LuSe3 [Cmcm] / r2SCAN+D3(BJ) / density of states within about 0.2 eV of the Fermi energy 0.168 states/eV per atom
hexagonal Ni$_{5}$Mo [No. 189], at 15 GPa / r2SCAN / ΔV/V$_{0}$ -5.281 %
orthorhombic GaPd$_{2}$Ti$_{2}$Sb [No. 40], at 5 GPa / PBEsol / average volume per atom 18 Å3/atom
tetragonal Pt$_{4}$Mo [No. 139] / PBEsol+DMFT / theoretical electronic band gap 0.0 eV
Si2H2Cl4 [P21/c], +0.5% uniaxial strain along [001] / r2SCAN+rVV10 / theoretical electronic band gap 5.0 eV
trigonal NbHfSi$_{2}$C$_{4}$ [No. 156] / r2SCAN-L / average volume per atom 13 Å3/atom
BeCd6Te7 [R3] / PBEsol / lowest zone-center optical phonon frequency (negative if imaginary) 38.68 cm^-1
rhombohedral W$_{5}$Ta$_{2}$ [No. 166] / PET-MAD-S 1.6 (machine-learned potential) / elastic stiffness constant C$_{44}$ 97.67 GPa / VRH Poisson's ratio 0.290 / polycrystalline longitudinal sound velocity 4.276 km/s / v$_{t}$ (polycrystal) 2.325 km/s / Debye temperature (elastic) 303.7 K
TlIrS2 [P63/mmc] / BEEF-vdW / density of states within about 0.2 eV of the Fermi energy 0.262 states/eV per atom / shear modulus (VRH average) 21.20 GPa / aggregate Young's modulus Y (VRH) 57.06 GPa / elastic stiffness constant C$_{11}$ 130.8 GPa / elastic stiffness constant C$_{12}$ 55.03 GPa / elastic stiffness constant C$_{13}$ 48.58 GPa
rhombohedral Be$_{2}$KBO$_{3}$F$_{2}$ [No. 155], started as R32 / PBEsol / theoretical electronic band gap 6.2 eV [experiment: optical gap = 9.7 eV (7 K, lowest)]
trigonal AsAl$_{4}$B$_{3}$N$_{8}$ [No. 156] / vdW-DF2 / theoretical minimum direct band gap 0.904 eV
hexagonal Zr$_{2}$SiC [No. 194], +0.5% biaxial strain in the (0001) plane / r2SCAN / strain perpendicular to the (0001) plane -0.377 %